First-principles data

revPBE run on tetragonal LaCuOTe (lanthanum copper oxytelluride) (P4/nmm) finished: E_form = -1.82 eV per atom
GGA-PBEsol run on tetragonal cesium superoxide (I4/mmm) finished: magnetic moment per atom = 0.33 Bohr magnetons per atom
LAK run on 9R-barium ruthenate (remark: in its own antiferromagnetic order) finished: magnetic moment per atom = 0.00 Bohr magnetons per atom; vs experimental value: BaRuO3 (3C cubic perovskite, Pm-3m): saturation moment per atom = 0.16 μB
RPBE run on zircon-type lutetium orthovanadate finished: atomic volume = 13.5 Å³ per atom; vs experimental value: volume = 12.80 Å³/atom (298 K, diffraction)
r²SCAN+D4 run on Ba2BiInS5 (Cmc21) finished: atomic volume = 27.4 Å³ per atom; vs experimental value: volume = 27.36 Å³/atom (293 K, diffraction)
evGW0 run on hexagonal InGaO3 (P63/mmc), on the r2SCAN structure finished: calculated band gap = 3.85 eV; vs experimental value: InGaO3 (β-Ga2O3 type, C2/m): band gap = 3.3 eV (approximate)
PBE+D3 run on hcp holmium (remark: 4f moments left out) finished: local spin moment on Ho = 0.00 μ_B; vs experimental value: ordered moment = 10 μB (hcp, for Ho, approximate)
r²SCAN+D3 run on B31 nickel monosilicide finished: atomic volume = 11.7 Å³ per atom; vs experimental value: volume = 12.10 Å³/atom (diffraction)
MS2 run on tetragonal CaC₂ (calcium acetylide) (I4/mmm) finished: atomic volume = 15.9 Å³ per atom; vs experimental value: CaC2 (P-1): volume = 16.32 Å³/atom (diffraction)
PBE0 run on monoclinic V₆O₁₃ (hexavanadium tridecaoxide) (C2/m) finished: atomic volume = 11.4 Å³ per atom; vs experimental value: volume = 11.49 Å³/atom (diffraction)
HSE06 run on chernovite (yttrium arsenate), on the r2SCAN structure finished: calculated band gap = 6.11 eV
HSE06 run on monazite-type strontium selenate finished: atomic volume = 14.8 Å³ per atom; vs experimental value: volume = 14.52 Å³/atom (diffraction)
PBE+D3 run on tetragonal LuAg₂ (I4/mmm) finished: cell parameter a = 3.612 Å, unit-cell edge length c = 9.070 Å; vs experimental value: a = 3.628, c = 9.113 Å (MoSi2 type)
vdW-DF-cx run on anti-NiAs-type chromium monohydride finished: local spin moment on Cr = 0.00 μ_B
LAK run on cubic C (carbon) (Fd-3m) finished: atomic volume = 5.7 Å³ per atom; vs experimental value: volume = 5.67 Å³/atom (293 K, diffraction)
AM05 run on orthorhombic PbVO₃Cl (Pnma) finished: atomic volume = 16.6 Å³ per atom
r²SCAN+D4 run on AgBiP2Se6 (R-3) finished: atomic volume = 25.9 Å³ per atom; vs experimental value: volume = 25.30 Å³/atom (293 K, diffraction)
DD-RSH-CAM with spin-orbit coupling run on monoclinic Sb₅O₇I (P2₁/c), on the r2SCAN+rVV10 structure finished: calculated band gap = 3.97 eV; vs experimental value: optical gap = 3.3 eV (2MC, single crystal, 298 K, optical absorption edge)
HSE06+D3 run on trigonal Ca(OH)₂ (hydrated lime) (P-3m1) finished: highest zone-centre mode frequency (LO/TO splitting included) = 3887 cm-1
B3LYP run on tetragonal Fe₂Ge₃ (P-4c2) finished: calculated minimum vertical gap between the valence and conduction bands = 0.33 eV
RPBE run on Li2Pt3B (P4332) finished: atomic volume = 13.6 Å³ per atom; vs experimental value: volume = 12.84 Å³/atom (diffraction)
HSEsol run on monoclinic Bi₃FeMo₂O₁₂ (bismuth iron molybdate) (C2/c) finished: atomic volume = 13.4 Å³ per atom
revPBE run on ilmenite-type magnesium metasilicate finished: calculated band gap = 5.67 eV; vs experimental value: MgSiO3 (enstatite, Pbca): band gap = 8.8 eV (300 K, normal-incidence specular reflectance)
optB86b-vdW run on cubic CaF₂ (calcium fluoride) (Fm-3m) finished: compressional wave velocity v_p = 6.61 km/s, transverse acoustic velocity = 3.59 km/s, Debye temperature T_D = 497 K; vs experimental value: longitudinal speed of sound = 6.674 km/s (fluorite, 295.5 K, Hill average of single-crystal constants, pulse ultrasonic), transverse speed of sound = 3.62 km/s (fluorite, isotropic polycrystal average), Debye temperature = 474 K (representative value)
revTPSS run on rocksalt lead(II) telluride finished: elastic stiffness constant C33 = 118 GPa, elastic stiffness constant C44 = 13.2 GPa, elastic stiffness constant C66 = 13.2 GPa; vs experimental value: C44 = 13.43 GPa (single crystal, 303.2 K)
vdW-DF2 run on MnBr2 (P-3m1) finished: cell parameter a = 3.981 Å, unit-cell edge length c = 6.374 Å; vs experimental value: a = 3.868 Å (CdI2 type)
r²SCAN0 run on orthorhombic NaIn(TeO₃)₂ (Pbca) finished: cell parameter a = 8.294 Å, length of lattice vector b = 13.546 Å, unit-cell edge length c = 10.577 Å; vs experimental value: a = 8.265, b = 13.568, c = 10.673 Å (298 K, diffraction, on the paper's own axes)
r²SCAN+D4 run on mullite-type BiMn₂O₅ finished: E_form = -1.93 eV per atom
MS2 run on monoclinic B₄C (boron carbide) (Cm) finished: atomic volume = 7.2 Å³ per atom
LC-ωPBE run on fangite (Tl₃AsS₄), on the r2SCAN+rVV10 structure finished: calculated band gap = 6.62 eV; vs experimental value: band gap = 1.8 eV
RPA run on rocksalt lithium chloride, on the r2SCAN structure finished: compression modulus = 37 GPa; vs experimental value: bulk modulus = 28.73 GPa (rock salt, 300 K, adiabatic, ultrasonic pulse)
r²SCAN+D4 run on Fe2As (P4/nmm) finished: compressional wave velocity v_p = 4.53 km/s, transverse acoustic velocity = 2.09 km/s, Debye temperature T_D = 289 K; vs experimental value: Debye temperature = 296 K (polycrystal, calorimetric, low-temperature specific heat)